First-principles data

formula, space group, case, theory, remark, result, observed
orthorhombic In2NaBr3, Immm, -, HISS+SOC, -, calculated Eg (direct) 2.624 eV, -
monoclinic ordered Tl2CTe2.5Se0.5, C2, -, DFT-r2SCAN, -, calculated Eg (direct) 0.999 eV, -
trigonal ordered Si0.5Sn0.5, P3m1, -1.5% (0001) biaxial strain, DFT-PBEsol, -, calculated Eg (direct) 0.520 eV, -
SbAuF6, Fm-3m, -, DFT-PBEsol, doubtful: the gap is so narrow that the bands may be crossed or inverted, calculated Eg (direct) 0.095 eV, -
stannite-type CdCu2SiTe4, -, -4.5% (100) biaxial strain, DFT-HSE06, -, calculated Eg (direct) 1.137 eV, -
tetragonal Hf3Ba4O10, I4/mmm, -, DFT-HSE06, -, calculated Eg (direct) 5.317 eV, -
monoclinic Cd2Ag3LiGe2S4Se4, C2, -, DFT-HSE06, -, calculated Eg (direct) 1.379 eV, -
triclinic CH8N4O4S, P-1, pressurized to 1 GPa, r2SCAN+rVV10, -, calculated Eg (direct) 5.893 eV, -
trigonal SnZrS2Se2, P-3m1, fixed TiSnS2Se2 cell, r2SCAN+D3(BJ), -, calculated Eg (direct) 1.211 eV, -
zinc blende BeS, F-43m, +1% (001) biaxial strain, TPSS, -, calculated Eg (direct) 5.863 eV, -
tetragonal HgLiFrS2, I-4m2, fixed FrLiHgSe2 cell, DFT-HSE06, -, calculated Eg (direct) 1.847 eV; median optical transition energy E_med 6.583 eV, -
monoclinic AgLaSrSe3, C2/m, -1.5% (010) biaxial strain, DFT-PBEsol, -, calculated Eg (direct) 0.858 eV, -
cubic NbScCa2O6, Fm-3m, fixed Sr2ScNbO6 cell, DD-PBE0, -, calculated Eg (direct) 4.544 eV, -
CaLa2O4, Fd-3m, on the lattice of CaY2O4, DFT-HSE06, -, calculated Eg (direct) 5.151 eV; VRH shear modulus G 15.62 GPa; polycrystalline Young's modulus (Hill) 45.59 GPa; C11 193.2 GPa; C12 180.4 GPa; C44 28.07 GPa, -
trigonal BiMgKI6, P312, -, TASK, -, calculated Eg (direct) 3.838 eV, -
tetragonal SnZnCdMgS4, I-4, -, LMBJ, -, calculated Eg (direct) 2.546 eV, -
orthorhombic ordered MgS0.2Te0.8, Imm2, -, DFT-HSE06, -, calculated Eg (direct) 2.920 eV, -
orthorhombic AuCs4H3, Fmmm, -, DFT-HSE06, -, calculated Eg (direct) 2.475 eV, -
CaAgBi, P63mc, at 4 GPa, r2SCANh, doubtful, calculated Eg (direct) 0.527 eV, -
trigonal Ga5InAsSb5, P3m1, -1.2% [0001] uniaxial strain, PBEsol0, -, calculated Eg (direct) 1.099 eV, -
monoclinic C7H9N, C2/c, pressurized to 6 GPa, HSE06+D3, -, calculated Eg (direct) 4.601 eV, -
TiSeS4, P2/m, -, DFT-r2SCAN, -, calculated Eg (direct) 0.718 eV, -
monoclinic AlLiSiGeO6, P2, +0.5% (010) biaxial strain, evGW0@r2SCAN, -, calculated Eg (direct) 8.125 eV, -
cubic GaKCs2F6, Fm-3m, -, DD-r2SCANH, -, calculated Eg (direct) 11.92 eV, -
triclinic C17H15NS4, P1, -, HSE06+D3(BJ), -, calculated Eg (direct) 1.734 eV, -
tetragonal SnCdBeSiP4, I-4, -, DFT-r2SCAN, -, calculated Eg (direct) 1.745 eV, -
tetragonal TiFe4Si3, P4/mmm, +1% (001) biaxial strain, DFT-HSE06, -, calculated Eg (direct) 1.064 eV, -
trigonal SnZr2S2Se4, P3m1, fixed Zr2TiS2Se4 cell, vdW-DF2, -, calculated Eg (direct) 0.811 eV, -
rhombohedral Al2Ga5As5Sb2, R3m, -, DFT-HSE06, -, calculated Eg (direct) 0.404 eV, -
trigonal Cs6OTe2, P-3m1, pressurized to 0.5 GPa, DFT-HSE06, -, calculated Eg (direct) 2.744 eV; median optical transition energy E_med 5.987 eV, -
tetragonal Al2CaS4, I422, -, DFT-HSE06, -, calculated Eg (direct) 4.768 eV, "Al2CaS4 (Fddd): band gap = 4.83 eV (single crystal, 13 K, optical absorption)"
rhombohedral Cd6S5Te, R3, -0.5% [1-100] uniaxial strain, r2SCANh, -, calculated Eg (direct) 1.921 eV, -